tetragonal CaYSbS (P4/mmm)
functional: DFT (PBEsol)
density: 4.511 g/cm³
mean distance to the nearest neighbour: 2.951 Å
lattice constant a: 4.199 Å
lattice constant c: 5.902 Å
mean distance from the Sb site to its 6 nearest neighbours: 2.963 Å

ThO2 (Fm-3m)
functional: r2SCAN+D3(BJ)-ATM
mean electron effective mass: 1.56 electron masses

antifluorite magnesium plumbide, +1.5% uniaxial strain along [001]
functional: PW91
remark: without LO-TO splitting
highest zone-center phonon frequency: 199 cm⁻¹

tetragonal hafnium zirconium selenide (HfZrSe$_4$) (I$\bar{4}$m2)
functional: DFT (PBEsol)
lowest optical phonon at the zone centre (negative if imaginary): -52.10 cm⁻¹

rhombohedral GeSb$_2$S$_2$Te$_2$ (R3m), +3% biaxial strain in the (0001) plane
functional: r2SCAN+rVV10
mean electron effective mass: 0.32 electron masses

trigonal lithium manganese indium fluoride (LiMnInF$_6$) (P321)
functional: PBE+U
volume: 13.1 Å³ per atom

tetragonal lead bismuth tantalum oxide (Pb$_2$BiTaO$_6$) (I4/m)
functional: LAK
calculated smallest direct gap: 2.352 eV

orthorhombic AlNbO$_4$ (aluminium niobate) (Cmmm), +2% biaxial strain in the (001) plane
functional: DFT (PBE)
hole mass (harmonic mean over directions): 1.843 m_e
energy relative to the unstrained cell: 9.368 meV/atom
mean in-plane stress, positive in tension: 7.199 GPa

monoclinic Pb$_3$Si$_5$C$_4$Ge$_4$ (Pm)
functional: TPSS
density of states within about 0.4 eV of the Fermi level: 0.311 states/eV per atom

monoclinic scandium gallium aluminum nitride (ScGaAl$_6$N$_8$) (C2/m), +0.75% biaxial strain in the (100) plane
functional: DFT (PBEsol)
lattice constant a: 9.187 Å
lattice constant b: 4.209 Å
lattice constant c: 8.292 Å
density: 4.511 g/cm³
mean distance to the nearest neighbour: 2.012 Å
shortest distance from Ga to its first shell of neighbours: 2.008 Å

Sn2CGe (P3m1)
functional: PET-OMat-S (machine-learned potential)
bulk modulus: 63 GPa

trigonal PbCdSSe (P3m1), on the lattice of PbZnSSe
functional: revPBE+D3(BJ)
calculated smallest direct gap: 0.564 eV

stishovite (SiO2) (P42/mnm)
functional: PET-MAD-S 1.6 (machine-learned potential)
volume: 7.8 Å³ per atom
measured: volume 7.76 Å³/atom (diffraction)

Fe3SSe2 (P4/nmm)
functional: DFT-LDA
volume: 16.2 Å³ per atom

AgAlSSe (R3m)
functional: DFT (PBE)
volume: 24.1 Å³ per atom

tetragonal barium zirconium tin oxide (Ba$_2$ZrSnO$_6$) (P4/mmm)
functional: rigid-ion Morse (force field)
volume: 14.4 Å³ per atom

orthorhombic zirconium tungsten silicide (ZrW$_3$Si$_4$) (Pmm2)
functional: DFT (PBEsol)
density of states within about 0.2 eV of the Fermi level: 0.422 states/eV per atom

trigonal cadmium zinc oxide (CdZn$_3$O$_4$) (P3m1)
functional: DFT (PBE)
lowest optical phonon at the zone centre (negative if imaginary): 46.37 cm⁻¹

MgSn2TeO6 (Fm-3m), on the lattice of MgPb2TeO6
functional: HSEsol
calculated band gap: 3.20 eV

monoclinic Ge$_4$S$_2$SeTe (Pm), +1% biaxial strain in the (001) plane
functional: DFT-LDA
hole mass (harmonic mean over directions): 0.823 m_e

hexagonal RuSi (ruthenium monosilicide) (P6$_3$/mmc), started as wurtzite
functional: DFT (PBEsol)
volume: 16.7 Å³ per atom

DyPt6Ni2As2 (C2/m)
functional: DFT (PBE)
formation energy: -0.49 eV per atom

trigonal Mg$_4$GeSiO$_8$ (P3m1), -1.6% uniaxial strain along [0001]
functional: rev-vdW-DF2
hole mass (harmonic mean over directions): 2.672 m_e

cubic gadolinia
functional: DFT (PBEsol)
lattice constant a: 10.72 Å
density: 7.816 g/cm³
mean distance to the nearest neighbour: 2.280 Å
measured: a = 10.79 Å, density 7.407 g/cm³ (cubic D5_3)